First-principles data

crystal, space group, case, method, result, experiment
C11b Ti2Pd, -, "Cd(Ti), 1 in 18", DFT (r2SCAN), length of lattice vector a 3.096 Å; length of lattice vector c 10.05 Å; mean distance between the dopant and its 14 nearest neighbours 2.981 Å; change in average atomic volume 0.809 %, -
tetragonal NbAgGa2, No. 123, "Al(Ga), 1 in 16", DFT (r2SCAN), length of lattice vector a 4.134 Å; length of lattice vector c 3.784 Å; mean distance between the dopant and its 12 nearest neighbours 2.835 Å; change in average atomic volume -0.010 %, -
tetragonal HfZrO4, No. 109, -, hybrid DFT (HSE06), length of lattice vector a 7.165 Å; length of lattice vector c 10.38 Å, -
tetragonal Ga2Se3, No. 109, "Cl(Se) (3-fold site), 1 in 24", DFT (r2SCAN), length of lattice vector a 7.139 Å; length of lattice vector c 11.07 Å; mean distance between the dopant and its 3 nearest neighbours 2.560 Å; change in average atomic volume 0.187 %, -
Sr2TaN3, C2/c, "P substituting for N (site 1 of 4), 1 in 12", hybrid DFT (HSE06), length of lattice vector a 6.247 Å; b 11.25 Å; length of lattice vector c 12.87 Å; mean distance between the dopant and its 2 nearest neighbours 2.434 Å; change in average atomic volume 5.967 %, -
tetragonal Co4InSe8, No. 119, "P(Se) (3-fold site), 1 in 16", DFT (r2SCAN), length of lattice vector a 7.247 Å; length of lattice vector c 10.27 Å; mean distance between the dopant and its 3 nearest neighbours 2.148 Å; change in average atomic volume 0.630 %, -
Ca3PdGa3Ge2, P31m, "Al substituting for Ge, 1 in 6", DFT (r2SCAN), length of lattice vector a 6.952 Å; length of lattice vector c 4.394 Å; mean distance between the dopant and its 9 nearest neighbours 2.946 Å; change in average atomic volume 0.905 %, -
ilmenite-type LiNbO3, No. 148, "Sn(Li), 1 in 8", hybrid DFT (HSE06), length of lattice vector a 5.267 Å; length of lattice vector c 14.70 Å; mean distance between the dopant and its 6 nearest neighbours 2.377 Å; change in average atomic volume 5.587 %, -
tetragonal BaMnCoP2, No. 119, -, DFT (r2SCAN), length of lattice vector a 3.801 Å; length of lattice vector c 12.42 Å; mass density 5.797 g cm⁻³; average nearest-neighbor distance ⟨d_NN⟩ 2.429 Å; separation of the closest pair of atoms 2.199 Å, -
orthorhombic Mg2CdS2Se, No. 36, -, DFT (r2SCAN), length of lattice vector a 12.41 Å; b 7.130 Å; length of lattice vector c 6.662 Å; mass density 3.426 g cm⁻³; average nearest-neighbor distance ⟨d_NN⟩ 2.484 Å; mean interatomic distance between magnesium and its 4 nearest neighbouring atoms 2.477 Å, -
orthorhombic InAl4P2As3, No. 44, "Mg(Al) (site 1 of 4), 1 in 12", DFT (r2SCAN), length of lattice vector a 4.002 Å; b 4.026 Å; length of lattice vector c 28.73 Å; mean distance between the dopant and its 4 nearest neighbours 2.545 Å; change in average atomic volume 1.060 %, -
W7Mo, R-3m, "Nb substituting for Mo, 1 in 4", DFT (r2SCAN), length of lattice vector a 8.972 Å; length of lattice vector c 10.99 Å; mean distance between the dopant and its 8 nearest neighbours 2.763 Å; change in average atomic volume 0.365 %, -
B-Ta2O5, No. 15, -, DFT (r2SCAN), length of lattice vector a 12.85 Å; b 4.873 Å; length of lattice vector c 5.542 Å; mass density 8.714 g cm⁻³; average nearest-neighbor distance ⟨d_NN⟩ 1.896 Å; β angle of the conventional unit cell 103.8 °, "a = 12.785, b = 4.854, c = 5.528 Å (X-ray powder diffraction, on the paper's own axes); Ta2O5 (phase not stated): density = 8.2 g/cm³ (printed as specific gravity)"
monoclinic Al5P4Sb, No. 8, "Zn(Al) (site 5 of 5), 1 in 25", DFT (r2SCAN), length of lattice vector a 13.19 Å; b 3.913 Å; length of lattice vector c 9.762 Å; mean distance between the dopant and its 4 nearest neighbours 2.479 Å; change in average atomic volume -0.367 %, -
trigonal Mg3Cd3Se5Te, No. 156, "As(Se) (site 5 of 5), 1 in 20", DFT (r2SCAN), length of lattice vector a 4.340 Å; length of lattice vector c 21.06 Å; mean distance between the dopant and its 4 nearest neighbours 2.602 Å; change in average atomic volume 0.159 %, -
Ni3In, P63/mmc, "Pt substituting for In, 1 in 6", DFT (PBEsol), length of lattice vector a 5.218 Å; length of lattice vector c 4.181 Å; mean distance between the dopant and its 12 nearest neighbours 2.567 Å; change in average atomic volume -1.399 %, -